| Crystal | Symmetry | Case | Theory | Remark | Result | measured |
|---|---|---|---|---|---|---|
| Cd2 Hg3 S6 Zn1 | No. 156 | - | PBEsol | - | lattice constant a 4.082 Å; lattice constant c 20.13 Å; density 6.197 g/cm³; mean distance to the nearest neighbour 2.483 Å | - |
| Cd3 Mg2 S6 Zn1 | No. 10 | - | r²SCAN | - | lattice constant a 6.575 Å; lattice constant b 3.779 Å; lattice constant c 9.305 Å; density 4.622 g/cm³; mean distance to the nearest neighbour 2.543 Å; β of the conventional cell 90.48 ° | - |
| Ca1 La5 S8 | No. 82 | - | r²SCAN | - | lattice constant a 8.725 Å; lattice constant c 8.758 Å; density 4.937 g/cm³; mean distance to the nearest neighbour 2.911 Å | - |
| Cd1 Ga2 N2 O4 Zn3 | No. 1 | - | r²SCAN | - | lattice constant a 5.321 Å; lattice constant b 5.639 Å; lattice constant c 5.694 Å; density 6.024 g/cm³; mean distance to the nearest neighbour 1.942 Å; shortest distance from N to its first shell of neighbours 1.880 Å | - |
| Sc4Hf2TlIn | P4/mmm | +0.75% biaxial strain in the (001) plane | r²SCAN | - | lattice constant a 3.332 Å; lattice constant c 33.15 Å; density 7.724 g/cm³; mean distance to the nearest neighbour 3.126 Å; shortest distance from Hf to its first shell of neighbours 3.158 Å; longest distance from Hf to its first shell of neighbours 3.332 Å | - |
| Au3 K1 Li1 Na1 P2 | No. 160 | - | r²SCAN | - | lattice constant a 5.824 Å; lattice constant c 18.24 Å; density 6.710 g/cm³; mean distance to the nearest neighbour 2.616 Å | - |
| Ag3 Ni2 Y3 | No. 189 | +2% biaxial strain in the (0001) plane | r²SCAN | - | lattice constant a 7.328 Å; lattice constant c 3.552 Å; density 7.114 g/cm³; mean distance to the nearest neighbour 2.851 Å; shortest distance from Ni to its first shell of neighbours 2.828 Å; longest distance from Ni to its first shell of neighbours 2.891 Å | - |
| Mn3Pt | Pm-3n | spins 120° order | PBEsol | - | lattice constant a 4.592 Å; density 12.34 g/cm³; mean distance to the nearest neighbour 2.364 Å | - |
| As1 P3 Pd2 Sr1 | No. 44 | -0.8% biaxial strain in the (010) plane | r²SCAN | - | lattice constant a 5.641 Å; lattice constant b 7.047 Å; lattice constant c 7.065 Å; density 5.537 g/cm³; mean distance to the nearest neighbour 2.396 Å; shortest distance from As to its first shell of neighbours 2.285 Å | - |
| Rh3 Zn1 | No. 44 | - | r²SCAN | - | lattice constant a 2.721 Å; lattice constant b 8.623 Å; lattice constant c 4.663 Å; density 11.36 g/cm³; mean distance to the nearest neighbour 2.628 Å; shortest distance from Zn to its first shell of neighbours 2.627 Å | - |
| Hf2 Ni1 Si2 | No. 12 | - | r²SCAN | - | lattice constant a 9.667 Å; lattice constant b 3.854 Å; lattice constant c 9.384 Å; density 10.14 g/cm³; mean distance to the nearest neighbour 2.452 Å; β of the conventional cell 117.8 ° | - |
| Co1 Ni2 | No. 12 | -1% uniaxial strain along [010] | PBEsol | - | lattice constant a 7.746 Å; lattice constant b 3.424 Å; lattice constant c 4.912 Å; density 9.445 g/cm³; mean distance to the nearest neighbour 2.423 Å; shortest distance from Ni to its first shell of neighbours 2.420 Å | - |
| Al1 C4 Cs2 Ga1 O12 | No. 2 | +1% uniaxial strain along [100] | r²SCAN | - | lattice constant a 4.801 Å; lattice constant b 7.356 Å; lattice constant c 8.231 Å; density 3.714 g/cm³; mean distance to the nearest neighbour 1.524 Å; shortest distance from Cs to its first shell of neighbours 2.995 Å | - |
| Al1 Gd1 Pd1 | No. 62 | - | PBEsol | - | lattice constant a 6.911 Å; lattice constant b 4.405 Å; lattice constant c 7.735 Å; density 8.198 g/cm³; mean distance to the nearest neighbour 2.666 Å | a = 6.967, b = 4.448, c = 7.759 Å (295 K, XRD, on the paper's own axes) |
| Al6 As3 Ga1 Sb4 | No. 160 | +3% biaxial strain in the (0001) plane | HSE06 | - | lattice constant a 4.339 Å; lattice constant c 71.38 Å; density 4.039 g/cm³; mean distance to the nearest neighbour 2.570 Å; shortest distance from As to its first shell of neighbours 2.467 Å; longest distance from As to its first shell of neighbours 2.602 Å | - |
| Zr6CrAs2 | P-62m | - | r²SCAN | - | lattice constant a 7.478 Å; lattice constant c 3.648 Å; density 7.042 g/cm³; mean distance to the nearest neighbour 2.757 Å; shortest distance from Cr to its first shell of neighbours 2.595 Å; longest distance from Cr to its first shell of neighbours 2.595 Å | - |
| GaAlSTeSe | P1 | - | HSE06 | - | lattice constant a 6.922 Å; lattice constant b 6.852 Å; lattice constant c 6.907 Å; density 4.119 g/cm³; mean distance to the nearest neighbour 2.337 Å | - |
| InMnVF6 | P312 | -2.4% uniaxial strain along [11-20] | r²SCAN | - | lattice constant a 5.540 Å; lattice constant c 5.754 Å; density 3.712 g/cm³; mean distance to the nearest neighbour 2.050 Å; shortest distance from V to its first shell of neighbours 1.930 Å; longest distance from V to its first shell of neighbours 1.979 Å | - |
| Fe8Pt6CoPd | P-1 | at 5 GPa | r²SCAN | - | lattice constant a 4.473 Å; lattice constant b 7.068 Å; lattice constant c 7.094 Å; density 13.88 g/cm³; mean distance to the nearest neighbour 2.505 Å; shortest distance from Pt to its first shell of neighbours 2.505 Å | - |
| α-tetrathiafulvalene (C<sub>6</sub>H<sub>4</sub>S<sub>4</sub>) | - | - | r2SCAN+D3(BJ) | - | lattice constant a 7.257 Å; lattice constant b 3.894 Å; lattice constant c 13.67 Å; density 1.789 g/cm³; mean distance to the nearest neighbour 1.307 Å; β of the conventional cell 100.8 ° | a = 7.364, b = 4.023, c = 13.922 Å (295 K, X-ray diffraction, on the paper's own axes) |
| Au2In2SnSb | R3m | - | r²SCAN | - | lattice constant a 4.624 Å; lattice constant c 24.11 Å; density 9.641 g/cm³; mean distance to the nearest neighbour 2.859 Å | - |
| Bi1 O2 | No. 15 | +3% biaxial strain in the (100) plane | HSE06 | - | lattice constant a 12.28 Å; lattice constant b 5.273 Å; lattice constant c 5.867 Å; density 8.631 g/cm³; mean distance to the nearest neighbour 2.106 Å; shortest distance from Bi to its first shell of neighbours 2.083 Å | Bi1 O2 (C2/c): a = 12.367, b = 5.118, c = 5.567 Å (powder diffraction, on the paper's own axes) |
| H3 Np1 | No. 164 | - | PBEsol | - | lattice constant a 3.612 Å; lattice constant c 6.497 Å; density 10.86 g/cm³; mean distance to the nearest neighbour 2.068 Å; shortest distance from H to its first shell of neighbours 2.016 Å; longest distance from H to its first shell of neighbours 2.487 Å | H3 Np1 (P-3c1): density = 9.64 g/cm³ (298 K) |
| trigonal BaSi<sub>2</sub> | No. 164 | +1.5% biaxial strain in the (11-20) plane | r²SCAN | - | lattice constant a 4.092 Å; lattice constant c 5.456 Å; density 4.105 g/cm³; mean distance to the nearest neighbour 2.741 Å; shortest distance from Ba to its first shell of neighbours 3.329 Å; longest distance from Ba to its first shell of neighbours 3.359 Å | BaSi2 (high-pressure form, EuGe2 type, P-3m1): density = 4.26 g/cm³; unstrained BaSi2 (P-3m1): a = 4.065, c = 5.347 Å (polycrystal, powder XRD) |
| In3 Rh2 Y3 Zn1 | No. 189 | - | r²SCAN | - | lattice constant a 7.706 Å; lattice constant c 3.742 Å; density 7.613 g/cm³; mean distance to the nearest neighbour 2.868 Å | - |
| ordered GaTe<sub>0.375</sub>Se<sub>0.625</sub> | No. 156 | - | r2SCAN+D3(BJ) | - | lattice constant a 3.877 Å; lattice constant c 32.76 Å; density 5.202 g/cm³; mean distance to the nearest neighbour 2.482 Å; shortest distance from Te to its first shell of neighbours 2.610 Å; longest distance from Te to its first shell of neighbours 2.612 Å | - |
| UCdO4 | Cmmm | +2.4% uniaxial strain along [001] | r²SCAN | - | lattice constant a 6.826 Å; lattice constant b 6.965 Å; lattice constant c 3.611 Å; density 8.017 g/cm³; mean distance to the nearest neighbour 2.069 Å; shortest distance from U to its first shell of neighbours 1.930 Å | UCdO4 (Cmmm): a = 6.849, b = 7.023, c = 3.514 Å (diffraction, on the paper's own axes) |
| Ga1 Mg3 Rh4 | No. 123 | - | PBEsol | - | lattice constant a 3.047 Å; lattice constant c 12.31 Å; density 8.057 g/cm³; mean distance to the nearest neighbour 2.626 Å | - |
| Nb2 Pt2 Se5 Te3 | No. 156 | - | rVV10 | - | lattice constant a 3.773 Å; lattice constant c 24.04 Å; density 7.586 g/cm³; mean distance to the nearest neighbour 2.676 Å | - |
| Bi1 F6 N1 S2 | No. 65 | - | HSE06+D3 | doubtful: two programs disagree under rev-vdW-DF2 | lattice constant a 7.647 Å; lattice constant b 7.762 Å | - |
| Ti2Pd2GaSb | Ama2 | - | r²SCAN | - | lattice constant a 8.567 Å; lattice constant b 8.594 Å; lattice constant c 12.11 Å; density 7.450 g/cm³; mean distance to the nearest neighbour 2.571 Å; shortest distance from Ti to its first shell of neighbours 2.474 Å | - |
| Ba5 Ga5 Sn1 | No. 187 | +1.2% biaxial strain in the (0001) plane | r²SCAN | - | lattice constant a 6.141 Å; lattice constant c 10.75 Å; density 5.459 g/cm³; mean distance to the nearest neighbour 3.139 Å; shortest distance from Ba to its first shell of neighbours 3.526 Å; longest distance from Ba to its first shell of neighbours 4.406 Å | unstrained Ba5 Ga5 Sn1 (P-6m2): a = 5.995, c = 10.86 Å (diffraction) |